Simulation summary

[GGA-PBEsol] rutile VO2 (P4_2/mnm), [100] axis strained uniaxially by -2%: atomic volume = 9.6 Å³ per atom; vs expt.: unstrained VO2 (P42/mnm): volume 9.77 Å³/atom (diffraction)
[GGA-PBEsol] HfTa2NbN4 (P3m1), P3m1 order with 20% unlike pairs: atomic volume = 10.6 Å³ per atom
[rSCAN] TaGa (Cmmm), [010] axis strained uniaxially by -3%: atomic volume = 16.3 Å³ per atom
[SevenNet-l3i5+D3(BJ) (machine-learned potential)] ZrHfO4 (Pmmn): atomic volume = 11.3 Å³ per atom
[PET-OMAD-S (machine-learned potential)] AlBNP (Cm), [001] axis strained uniaxially by -0.5%: atomic volume = 11.7 Å³ per atom
[LDA] RbN2 (I4/mmm), under biaxial strain of +0.75% in the (100) plane: atomic volume = 19.5 Å³ per atom
[GGA-PBE] rock-salt SiC: atomic volume = 8.3 Å³ per atom; vs expt.: SiC (27-layer polytype, R3m): volume 10.34 Å³/atom (diffraction)
[GGA-PBE] Hf2SnBaO6 (Amm2): atomic volume = 14.8 Å³ per atom
[GGA-PBEsol] L12 Al3Ti (Pm-3m): atomic volume = 15.4 Å³ per atom
[GGA-PBE] SnZrH4 (R-3m): atomic volume = 9.7 Å³ per atom
[GGA-PBE] NaLaRu2O6 (I-42m), +0.8% biaxial strain in the (001) plane: atomic volume = 12.1 Å³ per atom
[r²SCAN] Mg2TiGeO6 (R3): atomic volume = 10.0 Å³ per atom
[PET-OMAD-S (machine-learned potential)] SnCuAg2 (Pmn2_1): atomic volume = 16.7 Å³ per atom
[GGA-PBEsol] Zr2Mg3O7 (Cmc2_1): atomic volume = 11.3 Å³ per atom
[SevenNet-0 (machine-learned potential)] Pb2LuAsO6 (P4/mmm): atomic volume = 13.8 Å³ per atom
[rev-vdW-DF2] Ge2As2Te5 (P-3m1), under biaxial strain of +2% in the (0001) plane: atomic volume = 28.1 Å³ per atom
[GGA-PBE] TaGe (F-43m): atomic volume = 25.0 Å³ per atom
[rigid-ion Morse (force field)] BaSrZrTiO6 (F-43m): atomic volume = 13.4 Å³ per atom
[GGA-PBE] Co2In3Si (Fd-3m): atomic volume = 16.2 Å³ per atom
[revPBE] L12 MgAg3: atomic volume = 18.7 Å³ per atom; vs expt.: volume 17.34 Å³/atom (diffraction)
[PET-OMAD-S+D3(BJ) (machine-learned potential)] Cd2BaP2 (P-3m1), under biaxial strain of +0.5% in the (11-20) plane: atomic volume = 23.8 Å³ per atom
[PET-OMat-S (machine-learned potential)] Al3GaAu2 (Pmmm): atomic volume = 19.4 Å³ per atom
[GGA-PBEsol] B20 NiSi (P213): atomic volume = 11.2 Å³ per atom; vs expt.: NiSi (Pnma): volume 12.09 Å³/atom (diffraction)
[GGA-PBEsol] GaZnMg (I-4m2): atomic volume = 20.7 Å³ per atom